r2SCAN meta-GGA predicts that CaSrSeTe [R3m, No. 160] has a V/N of 31.6 A^3/atom. BLYP predicts that Au2NiSn [P4/mmm, No. 123] has a V/N of 18.4 A^3/atom. In experiments on CuNbO3 (C2/m), the volume is 13.54 Å³/atom (diffraction). r²SCAN+D3(BJ) gives CuNbO3 [C2/m] a V/N of 13.3 A^3/atom. Experiment gives AgInTe2 (I-42d) a volume of 33.02 Å³/atom (diffraction). PET-OMAD-S (machine-learned potential) predicts that AgInTe2 [I-42d] has a V/N of 33.2 A^3/atom. HISS gives Ba3Rh6Zn2Cd [C2/m] a V/N of 24.0 A^3/atom. PET-OMAD-S (machine-learned potential) gives RuRhPtAl3 [Amm2, No. 38] a V/N of 13.4 A^3/atom. Experimentally, unstrained YNbO4 (C2/c) has a volume of 12.22 Å³/atom (diffraction). DFT (PBEsol) predicts that tetragonal YNbO4 [I41/a] (-1.5% uniaxial strain along [001]) has a V/N of 12.0 A^3/atom. OFR2 gives Ni4BC [P4/mmm, No. 123] a V/N of 9.1 A^3/atom. DFT (PBEsol) predicts that B3N2As [I-4m2, No. 119] (-3.6% uniaxial strain along [001]) has a V/N of 8.0 A^3/atom. When SrC2 (I4/mmm) is measured, the volume is 19.09 Å³/atom (diffraction). vdW-DF-cx gives tetragonal SrC2 a V/N of 18.8 A^3/atom. HSE03 gives Zr4GaZnC2 [P-6m2, No. 187] a V/N of 17.1 A^3/atom. DFT (PBEsol) predicts that V2Pt3Zn [P4/mmm] (-1.5% uniaxial strain along [001]) has a V/N of 13.8 A^3/atom. r²SCAN+SOC gives Tl4SiGe3P4 [Cm, No. 8] a V/N of 25.4 A^3/atom. AM05 predicts that K2NaNbSe4 [I-42m] has a V/N of 30.3 A^3/atom. MACE-MPA-0 (machine-learned potential) predicts that Sr2As [I4/mmm] has a V/N of 33.5 A^3/atom. SCAN+rVV10 predicts that Ca2Ru4Ge2AsP [Amm2, No. 38] has a V/N of 17.2 A^3/atom. DFT (PBEsol) predicts that Zr2WTi3 [R-3m, No. 166] has a V/N of 18.3 A^3/atom. DFT-LDA gives InAl3AsSb3 [R3m, No. 160] a V/N of 28.1 A^3/atom. DFT-LDA gives HfNb3Zn4 [I4/mmm, No. 139] a V/N of 15.5 A^3/atom. DFT (PBEsol) predicts that KAcSn2Se4 [I4/mmm, No. 139] has a V/N of 29.2 A^3/atom. In experiments on P (Cmce) at ambient pressure, the volume is 19.03 Å³/atom (293 K, diffraction). HSE06+D3 gives P [R-3m, No. 166] (at 2 GPa) a V/N of 22.5 A^3/atom. DFT (PBEsol) gives Ta2Nb3 [Fmmm, No. 69] a V/N of 17.6 A^3/atom. HSE06 hybrid DFT gives TaAu5 [C2/m, No. 12] (at 6 GPa) a V/N of 17.0 A^3/atom. r2SCAN meta-GGA predicts that CsKH2 [R3m, No. 160] has a V/N of 26.9 A^3/atom.